Cu8Ni3Co (P-3m1, no. 164) / DFT (PBEsol) / isotropic Poisson ratio (VRH): 0.327 / v_L (polycrystal): 5.528 km/s / v_t (polycrystal): 2.805 km/s / Debye temperature from elastic constants: 421.4 K
AuNi5Sn2 (I4/mmm) / LAK / theoretical band gap E_g: 0.0 eV
ZnAlBSe4 (I-4), on the lattice of ZnAlBS4 / hybrid DFT (HSE06) / theoretical direct band gap: 3.491 eV
HgSiS (Pmn21, no. 31) / DFT-LDA / formation enthalpy: -0.1 eV atom⁻¹
Sn2TiHfS4Se4 (P1, no. 1) / r2SCAN+D3(BJ) / D_calc: 5.281 g/cm3 / average distance from each atom to its closest neighbor: 2.533 Å / lattice parameter along the a axis: 7.051 Å / b lattice parameter: 7.140 Å / lattice constant c: 7.305 Å / mean separation ⟨d⟩ between titanium and its 6 closest neighbors: 2.535 Å
Tl3SrBa2S3Cl3 (Cm, no. 8) / rVV10 / formation enthalpy: -1.7 eV atom⁻¹
beta-tungsten monoboride (Cmcm, no. 63), uniaxial [010] strain of +2.4%, laterally clamped / HISS / density of states within about 0.2 eV of the Fermi energy: 0.324 states/eV per atom / mean Fermi velocity ⟨v_F⟩: 7.885 10⁵ m/s / strain energy: 10.92 meV/atom / σ (uniaxial, tension positive): 13.55 GPa
MgBe2N2 (P-3m1) / vdW-DF2 / V/N: 8 Å3/atom; vs observed: volume = 7.70 Å³/atom (diffraction)
full-Heusler NbFe2Al (Fm-3m), +1% biaxial strain in the (110) plane / hybrid DFT (HSE06) / D_calc: 7.586 g/cm3 / average distance from each atom to its closest neighbor: 2.531 Å / minimum distance from Nb to its nearest neighbors: 2.532 Å / longest Nb–X distance (X = first-shell neighbor): 2.556 Å / strain component in the direction normal to (110): -0.516 %
MoTiS4 (R3m, no. 160), uniaxial [1-100] strain of -2.4%, laterally clamped / GFN1-xTB (tight binding) (remark: doubtful: it relaxed to a cell whose proportions differ from the given one's by over 8%) / strain energy: 4.586 meV/atom / σ (uniaxial, tension positive): -3.666 GPa
Sn2Ge5C (R3m) / GFN1-xTB (tight binding) (remark: without LO-TO splitting) / highest-frequency Γ mode without LO–TO splitting: 595 cm-1
KYSe2 (R3m) / DFT (r2SCAN) / formation enthalpy: -2.0 eV atom⁻¹
Os2YP2 (I4/mmm, no. 139) / DFT (PBEsol) / frequency of the lowest Γ-point optical mode (negative values denote imaginary frequencies): 52.63 cm-1
Sb4GaNAs4 (I-4, no. 82), lattice fixed to that of In4GaNAs4 / DFT (PBEsol) / density of states within about 0.2 eV of the Fermi energy: 0.434 states/eV per atom
TaW2Mo (C2/m) / DFT (PBEsol) / room-temperature resistivity: 4 uOhm cm
Pd4VTa3 (I4mm, no. 107) / DFT-LDA (remark: doubtful: it includes the strain energy of another functional's geometry) / formation enthalpy: -0.3 eV atom⁻¹
GaInLi2Se4 (I-4, no. 82) / DFT (r2SCAN) (remark: without LO-TO splitting) / highest-frequency Γ mode without LO–TO splitting: 351 cm-1
Ta2Se (P4/nmm, no. 129), (001) biaxial strain, ε = +1% / DFT (r2SCAN) / density of states within about 0.2 eV of the Fermi energy: 0.567 states/eV per atom
IrCu (I41/amd), on the lattice of IrRh / HSE03 / theoretical band gap E_g: 0.0 eV
GaInAlBSb2As2 (Pm, no. 6) / hybrid DFT (HSE06) / alloy formation enthalpy from the Pm parent compounds AlInGaBAs4 and AlInGaBSb4: 26.95 meV/atom
AuCsSe3 (C2/c, no. 15) / DFT (PBEsol) / formation enthalpy: -0.5 eV atom⁻¹
AlGa2ScN4 (Pmm2, no. 25) / SevenNet-0 (machine-learned potential) / frequency of the lowest Γ-point optical mode (negative values denote imaginary frequencies): 137.4 cm-1
Pb2Cd2PSb3 (C2, no. 5) / PET-OMat-S (machine-learned potential) / Hill shear modulus: 13.51 GPa / isotropic Young's modulus in the Voigt–Reuss–Hill (VRH) scheme: 35.97 GPa / highest Γ-point phonon frequency of the simulation cell: 261.5 cm-1 / isotropic Poisson ratio (VRH): 0.331 / v_L (polycrystal): 2.956 km/s / v_t (polycrystal): 1.486 km/s
TiPt2S5Se (P3m1) / HSE06+D3(BJ) / V/N: 18 Å3/atom
ScYCS (P-6m2, no. 187) / DFT (PBEsol) / incompressibility: 122 GPa
MgZnS2 (R3m) / DFT (PBEsol) (remark: without LO-TO splitting) / highest-frequency Γ mode without LO–TO splitting: 362 cm-1
strontium uranate (R-3m, no. 166) / DFT (r2SCAN) / formation enthalpy: -3.5 eV atom⁻¹; vs observed: formation enthalpy = -1990.3 kJ/mol (α, 298.15 K, solution calorimetry)
InAu2Y3 (P4/mmm, no. 123) / vdW-DF-cx / V/N: 24 Å3/atom
boron nitride (Fmm2, no. 42) / r2SCAN+rVV10 / formation enthalpy: -1.4 eV atom⁻¹; vs observed: BN (phase not stated): formation enthalpy = -252 kJ/mol (298 K)
TiLi2Na2O4 (C2/m, no. 12) / DFT (r2SCAN) (remark: doubtful) / electron effective mass: 1.90 m_0
VNb2C2 (Immm) / hybrid DFT (HSE06) / frequency of the lowest Γ-point optical mode (negative values denote imaginary frequencies): 203.5 cm-1
Rh2RuHfB (P4/mmm, no. 123) / HSE12+SOC / density of states within about 0.2 eV of the Fermi energy: 0.392 states/eV per atom